C24H18NPS (space group #2), under 1 GPa pressure
functional: r2SCAN+D3(BJ)
volume: 9.5 Å³/atom
expt.: C24H18NPS (P-1) at ambient pressure: volume = 10.67 Å³/atom (293 K, diffraction)

InYSr2Te4 (space group #10)
functional: PET-OMat-S (machine-learned potential)
lowest optical phonon at the zone centre (negative if imaginary): 40.67 cm⁻¹

IrZrSi (space group #62)
functional: PBEsol
density of states within about 0.4 eV of the Fermi level: 0.531 states/eV per atom
energy relative to the P-62m structure: -38.00 meV/atom

PbSnBeMgAs4 (space group #1)
functional: PBEsol
formation energy: -0.11 eV/atom

GaCuBr4 (space group #82)
functional: PET-MAD-S 1.6 (machine-learned potential)
shear modulus (Hill average): 7.56 GPa
Young's modulus (Hill average): 18.59 GPa
elastic constant C11: 16.93 GPa
elastic constant C12: 4.31 GPa
elastic constant C13: 11.31 GPa
elastic constant C33: 23.08 GPa

Zn5Hg2S7 (space group #119)
functional: SevenNet-0 (machine-learned potential)
bulk modulus: 63 GPa

UCa2P2O10 (space group #12)
functional: HSE06+BSE
remark: doubtful
binding energy of the lowest direct exciton: 2.512 eV
energy of the lowest bright exciton: 3.175 eV

Y2PdAg (space group Fm-3m)
functional: HSEsol
volume: 21.9 Å³/atom

WC-type ZrTe, ε = +3% along [1-100], all other strain components zero
functional: v2-sregTM
remark: doubtful: the average over energy may be far from the value at the Fermi level itself, and can even change the other way
density of states within about 0.2 eV of the Fermi level: 0.165 states/eV per atom

Fe3Ge (space group #221), +2% axial strain in the [001] direction
functional: HSE06
density of states within about 0.2 eV of the Fermi level: 0.233 states/eV per atom
spin polarisation near the Fermi level: -2.53 %
largest spin moment on one atom: 2.847 μB
expt.: unstrained Fe3Ge (Pm-3m): ordered moment = 2.2 μB (for Fe, by magnetisation measurements)

EuFCl (space group #129), +1% axial strain in the [001] direction
functional: PBEsol+SOC
calculated band gap: 0.23 eV

In2Si7 (space group P-31m)
functional: HSE06
remark: doubtful: it includes the strain energy of another functional's geometry
formation energy: 0.69 eV/atom

Ru2Ge3 (space group #167), (10-10) plane strained biaxially by +1%
functional: r2SCAN
calculated smallest direct gap: 0.371 eV
expt.: unstrained Ru2Ge3 (tetragonal (high-temperature), P-4c2): band gap = 0.34 eV (high-temperature phase, from resistivity, resistivity vs temperature)

TlInF6 (space group #143)
functional: PBEsol
volume: 15.3 Å³/atom

CClN (space group I4mm), at 1.5 GPa
functional: BLYP+D3
volume: 19.9 Å³/atom
expt.: CClN (Pmmn) at ambient pressure: volume = 21.63 Å³/atom (diffraction)

SnTe3 (space group #59)
functional: r2SCAN+rVV10
remark: doubtful: it includes the strain energy of another functional's geometry
formation energy: -0.06 eV/atom

NbZrCAs (space group #156)
functional: r2SCAN-L
remark: doubtful: it includes the strain energy of another functional's geometry
formation energy: -0.93 eV/atom

Al3InNSb3 (space group #160)
functional: r2SCAN
density: 4.637 g/cm³
mean distance to the nearest neighbour: 2.409 Å
lattice constant a: 4.183 Å
lattice constant c: 40.78 Å
mean distance from the N site to its 4 nearest neighbours: 2.317 Å

PbPdTi (space group #216)
functional: LDA
formation energy: -0.39 eV/atom

Li2MnSiSe4 (space group I-42m)
functional: PBEsol+DMFT
calculated band gap: 2.80 eV

NiRuSc4 (space group #97), under 4 GPa pressure
functional: r2SCAN
lattice constant a: 6.311 Å
lattice constant c: 5.603 Å
density: 5.053 g/cm³
mean distance to the nearest neighbour: 2.719 Å
mean distance from the Ni site to its 10 nearest neighbours: 2.735 Å

Cu3Au-type SnNi3, -2.4% axial strain in the [001] direction
functional: r2SCAN
volume: 12.5 Å³/atom
expt.: unstrained SnNi3 (Pm-3m): volume = 13.03 Å³/atom (diffraction)

TaCoGe2 (space group P4/nmm)
functional: PBEsol
bulk modulus: 182 GPa

Ge3Si6C (space group R3m), +2% biaxial strain in the (0001) plane, other dimensions held
functional: PET-OMAD-S (machine-learned potential)
energy relative to the unstrained cell: 9.233 meV/atom
mean in-plane stress, positive in tension: 3.818 GPa

Ni2MoMnTi4 (space group #123)
functional: r2SCAN+rVV10
volume: 13.8 Å³/atom

FeKO3 (space group #221), at the lattice parameters of KOsO3
functional: HSE06
largest spin moment on one atom: 3.477 μB
Poisson's ratio (Hill average): 0.161
longitudinal speed of sound in a polycrystal: 6.746 km/s
transverse speed of sound in a polycrystal: 4.287 km/s
elastic Debye temperature: 620.9 K

AuSbO2 (space group P63/mmc)
functional: r2SCAN
remark: doubtful
formation energy: -0.63 eV/atom

In5GaAs6 (space group P3m1)
functional: PBEsol
formation energy: -0.19 eV/atom

marcasite FeS2 (space group Pnnm), +2.4% uniaxial strain along [010], other dimensions held
functional: TPSS
calculated smallest direct gap: 1.327 eV

In3La3Se2S4 (space group #1)
functional: SOGGA
volume: 27.2 Å³/atom

Fe7Sn7F34 (space group C2/m), on the lattice of Fe7Pb7F34
functional: HSE06
mean distance to the nearest neighbour: 1.996 Å
mean distance from the Sn site to its first shell of neighbours: 2.568 Å

CuPt5Co4 (space group #123), (001) plane strained biaxially by +2%
functional: MACE-MPA-0 (machine-learned potential)
energy relative to the unstrained cell: 8.653 meV/atom
mean in-plane stress, positive in tension: 4.901 GPa